DFT results

With r2SCAN, we obtain for LaHfO3F (Pc) a shear modulus of 61 GPa and a Young's modulus of 157 GPa.
Calculations on HoTi31C31H (Cm) with r2SCAN yield a volume of 10.3 Å³ per atom.
Calculations on TiNiSi-type MnCoSi with r2SCAN yield a volume of 12.0 Å³ per atom. As measured, it has a volume of 12.27 Å³/atom (diffraction).
With r²SCAN+rVV10, we obtain for In3TiSe3S2 (P3) an energy of formation of -0.93 eV per atom.
With r2SCAN, we obtain for MnFe5Si4 (31-2) (C2/m) a surface energy of 2.07 J/m².
Calculations on Ca8Al3 (P1) with r2SCAN yield an energy of formation of -0.18 eV per atom.
With a fit to the RPA's screening (on r²SCAN's bands), we obtain for Mg5Ta4O15 (P3) an inverse range of the screening of 1.40 Å⁻¹.
Calculations on Sr2C3 (010) (C2/m) with r²SCAN+rVV10 yield an ionization potential of 2.76 eV.
With r2SCAN, we obtain for Zr4CuAl7 (P-3m1) a shear modulus of 94 GPa and a Young's modulus of 224 GPa.
Calculations on Nb2B (I4/mcm) with r2SCAN yield a shear modulus of 157 GPa and a Young's modulus of 383 GPa.
With r2SCAN, we obtain for GaGeIr2O8 (100) (Immm) a surface energy of 0.93 J/m².
With r2SCAN, we obtain for K2CuH3 (P21/c) a density of 2.17 g/cm³ and a cohesive energy of 2.29 eV/atom.
With r2SCAN, we obtain for KLiTa4Te3 (001) (P4/mmm) (remark: on the Te side of (001), next to Ta and Te) a barrier to splitting gaseous H2 in r2SCAN of 2.24 eV, an energy of H2's fragments side by side in r2SCAN of 1.90 eV and a transition-state energy for splitting H2 in r2SCAN of 2.24 eV.
With PBEsol against the same structure relaxed again, we obtain for ZrRhSb (Pnma) (compare: structure) an energy in PBEsol above the lower structure in its try's report of 159 meV per atom.
Calculations on NbCo2Zn (Fm-3m) with r2SCAN yield a shear modulus of 99 GPa and a Young's modulus of 250 GPa.
With r²SCAN+rVV10, we obtain for Hg2CdTe3 (Cc) an energy of formation of -0.28 eV per atom.
With r²SCAN+D4, we obtain for U2B2O8(SeO3) (P-1) an energy of formation of -2.58 eV per atom.
With HSE06, we obtain for LaVO4 (Cmce) a calculated least direct gap of 4.65 eV and a calculated band gap with spin-orbit coupling of 4.65 eV. As measured, LaVO4 (monoclinic monazite, P21/c) has a band gap of 3.5 eV (powder).
With r2SCAN, we obtain for TiMo2Au (112) (P42/mmc) a surface energy of 2.28 J/m².
Calculations on CuAlSi2As4 (I-4) with HSE06 yield a volume of 21.1 Å³ per atom.
Calculations on Zr8TiNbZn2Sb4 (I-42m) with r²SCAN+rVV10 yield a net moment of 0.00 μB per atom.
With r2SCAN, we obtain for ZrPtGa2 (Cmcm) a net moment of 0.00 μB per atom.
With r2SCAN, we obtain for Al2Si2O7 (Aea2) a shear modulus of 32 GPa and a Young's modulus of 82 GPa.
With r²SCAN+rVV10, we obtain for PdO2 (P-3m1) a density of 6.89 g/cm³, an energy above competing phases of 32 meV/atom and a cohesive energy of 3.85 eV/atom. As measured, PdO2 (rutile, P42/mnm) has a density of 7.44 g/cm³ (powder, pycnometric).
Calculations on KSc2HfTaN5 (R3m) with r2SCAN yield a density of 7.47 g/cm³, an energy above competing phases of 67 meV/atom, a cohesive energy of 6.40 eV/atom and a states at Fermi level of 0.16 per eV per atom.
Calculations on Rb2UO4 (I4/mmm) with r²SCAN+U yield an energy of formation of -2.93 eV per atom. In experiments on it, the formation enthalpy is -452 kcal/mol (298 K, solution-reaction calorimetry).
Calculations on Zr3GeO8 (I-42m) with r2SCAN yield a net moment of 0.00 μB per atom.
With r²SCAN+rVV10, we obtain for Sc2BiTe (Pbcm) a surface energy of the lowest termination of the easiest face of 0.91 J/m² and a work function of the lowest termination of the easiest face of 4.20 eV.
With r2SCAN, we obtain for Sr2LuCu4O8 (Cmmm) a density of 6.49 g/cm³, an energy above competing phases of 21 meV/atom, a cohesive energy of 4.98 eV/atom and a states at Fermi level of 0.17 per eV per atom.
With r2SCAN, we obtain for the (100) surface of La32RuBi15Sb15Te (Pm-3m) (remark: on the La8RuBi6Sb side of (100), next to La and Ru) an energy of N2's fragments side by side in r2SCAN of -2.16 eV.
Calculations on CsSi (112) (I41/acd) with band alignment in G0W0 (on r²SCAN's bands) yield an ionisation energy by G0W0 of 2.78 eV and an electron affinity by G0W0 at the most stable face of 0.69 eV.
With a fit to the RPA's screening (on r²SCAN's bands), we obtain for BiAlO3 (Pmc21) an inverse range of the screening of 1.40 Å⁻¹.